Calculated properties

Task: estimate the LDA (VWN) result for tetragonal Fe2 Mn1 Pt9 in P4/mmm.
Answer: net moment 1.1 μB/atom

Task: estimate the rev-vdW-DF2 result for rhombohedral C6 Hf1 Si5 in R3.
Answer: mean electron mass 0.45 m_e

Task: estimate the PBEsol result for alpha-V2O5 in Pmmn (-3.6% biaxial strain in the (001) plane).
Answer: volume 13 Å³/atom
Experiment gives unstrained V2O5 (Pmmn) a volume of 12.65 Å³/atom (diffraction).

Q: What does PBE give for monoclinic Hf1 Si4 Ti1 Zr2 in Pm (-2% biaxial strain in the (001) plane)?
A: The calculated band gap is 0.0 eV.

Task: estimate the PET-MAD-S 1.6 (machine-learned potential) result for rhombohedral Ba1 Cl1 Hf1 N1 in R3m.
Answer: volume 20 Å³/atom

Q: What does SevenNet-0 (machine-learned potential) give for tetragonal Mo4 N3 in I4/mmm (remark: without LO-TO splitting)?
A: The top optical phonon is 547 cm-1.

Task: estimate the PET-MAD-S 1.6 (machine-learned potential) result for hexagonal B2 C2 Cd3 Si3 in P6̄m2.
Answer: volume 14 Å³/atom

Task: estimate the PET-OMAD-S (machine-learned potential) result for monoclinic Cu4 Ga1 In3 O8 in P2/m (+2% uniaxial strain along [100]).
Answer: volume 13 Å³/atom

Task: estimate the CHGNet 0.3.0 (machine-learned potential) result for HfNbV2O8 in P2/m (+1.5% biaxial strain in the (001) plane).
Answer: volume 12 Å³/atom

Task: estimate the rev-vdW-DF2 result for hexagonal B1 P1 in P6₃/mmc.
Answer: lowest optical phonon at the zone centre (negative if imaginary) 43.65 cm⁻¹

Q: What does SevenNet-0 (machine-learned potential) give for YScN2 in P4/mmm (+2% uniaxial strain along [110])?
A: The volume is 13 Å³/atom.

Q: What does CHGNet 0.3.0 (machine-learned potential) give for cubic perovskite SrNbO₃ in Pm3̄m?
A: The bulk modulus is 161 GPa.